ordered Zr$_{0.5}$Ti$_{0.5}$Si, (100) film, ca. 7 Å thick, in the ordered crystal's own setting, outermost Ti sites occupied by Ta | PBE | WF: 3.93 eV
1T-TiSSe, sheet, 3-layer slab | LDA (remark: doubtful) | WF: 5.74 eV
Ti9Se2 in Pbam, (010) surface, 15.3 Å film | PBEsol | WF: 3.93 eV
TiNbO4 in I-4m2, (100) surface, 7.8 Å film | PBE | WF: 3.77 eV
CoB in Pnma, (100) surface, 5.2 Å film | PBE | WF: 4.33 eV
Fe$_2$Ni$_3$ in C2/m, monoclinic, (100) face, 3.6 Å slab | PBE | WF: 4.53 eV
FeB-type HfSi, (010) face, 3.8 Å slab | PBE (remark: doubtful) | WF: 4.09 eV
Sn$_2$CGe in P6$_3$mc, hexagonal, (10$\bar{1}$0) face, 16.9 Å slab | PBEsol | WF: 4.63 eV
hcp Ni in P6$_3$/mmc, hexagonal, (10$\bar{1}$0) face, 17.2 Å slab | r²SCAN | WF: 4.73 eV [expt.: Ni (phase not stated): work function 5.15 eV (thermionic)]
ZrCuSiAs in P4/nmm, (100) surface, 5.5 Å film | PBE | WF: 4.61 eV
TiMo$_2$Si$_6$ in C222, orthorhombic, (001) face, 13.0 Å slab | PBE | WF: 4.30 eV
ZrNiSi2 in Pmn21, (010) surface, 17.2 Å film | PW91 | WF: 3.32 eV
TaVS5 in Pmm2, sheet, 1 layer | optB88-vdW (remark: doubtful) | WF: 5.77 eV
Lu2Pd2In in P4/mbm, (100) surface, 11.3 Å film | PBEsol | WF: 3.42 eV
Au, (001) film, about 10 Å thick, with Pt for the outermost Au | r²SCAN | WF: 5.84 eV
VSe$_2$ in P$\bar{3}$m1, trigonal, sheet, 2-layer slab | r²SCAN (remark: not the ground state; doubtful) | WF: 5.05 eV [expt.: VSe2 (P-3m1): work function 5 eV (film, 1 layer, 300 K, synchrotron photoemission)]